DFT results

| formula | symmetry | system | method | remark | result | experiment |
|---|---|---|---|---|---|---|
| CuIn2AsS2 | I-4m2 | - | r²SCAN | - | ΔEf -0.54 eV per atom | - |
| BaCoSO | P21/m | - | GGA-PBEsol | - | ΔEf -1.53 eV per atom | - |
| Ba5S6Sn | C2/m, #12 | - | WC | doubtful | electron effective mass 0.42 mₑ | - |
| ScSb2Se3SBr | Cm | - | r²SCAN | - | mean clamped-ion dielectric constant 8.818; n∞ (orientational average) 2.970 | - |
| Ba2O6TaZr | P4/mmm, #123 | - | MACE-MPA-0 (machine-learned potential) | - | minimum optical phonon frequency ω_min at the Γ point (imaginary modes negative) 72.75 cm^-1 | - |
| LaNbO4 | I41/a | +1.5% uniaxial strain along [001] | r²SCAN | - | cell volume per atom 14.3 Å³ per atom | unstrained LaNbO4 (C2/c): volume = 13.85 Å³/atom (diffraction) |
| Ga7NP6 | R3m, #160 | - | PET-OMat-S (machine-learned potential) | - | cell volume per atom 19.6 Å³ per atom | - |
| Cd3Hg3Se2Te4 | C222 | - | PET-MAD-S 1.6+D3(BJ) (machine-learned potential) | - | cell volume per atom 32.7 Å³ per atom | - |
| Sr2SnPbO6 | Cm | - | GGA-PBEsol | - | mean clamped-ion dielectric constant 4.612; n∞ (orientational average) 2.148 | - |
| La3Tl3S3Te2Se | Cm | - | GW (G0W0 from r²SCAN) | - | calculated band gap Eg 2.73 eV | - |
| F6LiRu | P312, #149 | (0001) plane strained biaxially by +1.2% | GGA-PBEsol | - | cell volume per atom 12.4 Å³ per atom | - |
| CuPtScSn | F-43m, #216 | - | LDA | - | density of states within about 0.2 eV of the Fermi energy 0.352 states/eV per atom; ⟨vF⟩ 5.043 10⁵ m/s | - |
| BaMg2Pb3S6 | C2/m, #12 | - | GGA-PBEsol | without LO-TO splitting | maximum zone-center phonon frequency (no LO-TO splitting) 274 cm^-1 | - |
| dolomite-type C2MgO6Sr | - | (0001) plane strained biaxially by -2% | r²SCAN+D3(BJ) | - | total (electronic + ionic) dielectric constant 8.6 | - |
| AcCuSO6 | P312 | - | SevenNet-l3i5+D3(BJ) (machine-learned potential) | - | minimum optical phonon frequency ω_min at the Γ point (imaginary modes negative) 85.70 cm^-1 | - |
| Mo3S2SeTe3 | Cm, #8 | pressure: 4 GPa | rVV10 | - | cell volume per atom 21.3 Å³ per atom | - |
| Cu6Ge2S | P-62m, #189 | lattice fixed to that of Pd6Ge2S | MS-PBEl | - | density of states within about 0.2 eV of the Fermi energy 0.349 states/eV per atom | - |
| In3GaAlN5 | Cm | - | r²SCAN | - | N-site bond length averaged over the 4 nearest neighbours 2.069 angstrom | - |
| AlGaSrTe4 | P4/nbm, #125 | - | HSE | - | calculated band gap Eg 1.64 eV | - |
| Ag2Cu3Mo3 | Amm2, #38 | - | HSE | doubtful: it includes the strain energy of another functional's geometry | ΔEf 0.51 eV per atom | - |
| GaO4Ta | Cmmm, #65 | +1% uniaxial deformation along [100] | r²SCAN | - | a-axis length 6.550 angstrom; cell length b 6.672 angstrom; unit-cell edge length c 3.027 angstrom; calculated density 7.899 g/cm^3; ⟨dNN⟩ 1.989 angstrom; minimum first-shell coordination distance d_min of Ta 1.987 angstrom | - |
| F2INa | P6_3/mmc, #194 | - | GGA-PBEsol | - | electron effective mass 0.70 mₑ | - |
| AgSSeY | P3m1, #156 | 1/1 SL | GGA-PBEsol | - | cell volume per atom 23.5 Å³ per atom | - |
| CLa3Sb | Pm-3m, #221 | - | LDA | - | ΔEf -0.50 eV per atom | - |
| AuPd2Zn3 | P4/mmm, #123 | pressure: 10 GPa | r²SCAN | - | density of states within about 0.2 eV of the Fermi energy 0.269 states/eV per atom | - |
| C2Si2Ti3V | Pm, #6 | - | r²SCAN | - | calculated density 4.522 g/cm^3; ⟨dNN⟩ 2.177 angstrom; a-axis length 5.240 angstrom; cell length b 3.051 angstrom; unit-cell edge length c 6.528 angstrom; angle between the a and c axes of the conventional cell 104.9 deg | - |
| GaNbPd | P-6m2, #187 | - | HSE | - | minimum optical phonon frequency ω_min at the Γ point (imaginary modes negative) 84.28 cm^-1 | - |
| AlNbTi | Imm2, #44 | - | GGA-PBEsol | - | ΔEf -0.23 eV per atom | - |
| Al2O8PSb | Cmmm, #65 | - | r²SCAN | - | calculated minimum direct band gap 2.845 eV | - |
| chalcopyrite AlCuS2 | - | +1% uniaxial deformation along [001] | r²SCAN | - | a-axis length 5.274 angstrom; unit-cell edge length c 10.58 angstrom; calculated density 3.489 g/cm^3; ⟨dNN⟩ 2.276 angstrom; minimum first-shell coordination distance d_min of Cu 2.307 angstrom; distance from copper to the furthest atom in its first coordination sphere 2.307 angstrom | unstrained AlCuS2 (I-42d): a = 5.31, c = 10.42 Å (experimental value quoted from Hahn et al.), density = 3.45 g/cm³ |
| Al5AsN2P2 | I-4m2, #119 | - | LDA | without LO-TO splitting | maximum zone-center phonon frequency (no LO-TO splitting) 613 cm^-1 | - |
| SrCaTi2F10 | C2 | - | r²SCAN | - | largest normal-mode wavenumber at the simulation cell's Brillouin-zone center 588.4 cm^-1; max. atomic spin moment ms 0.755 μB; formation energy referenced to the C2/c phases of CaTiF5 and SrTiF5 1.861 meV per atom | - |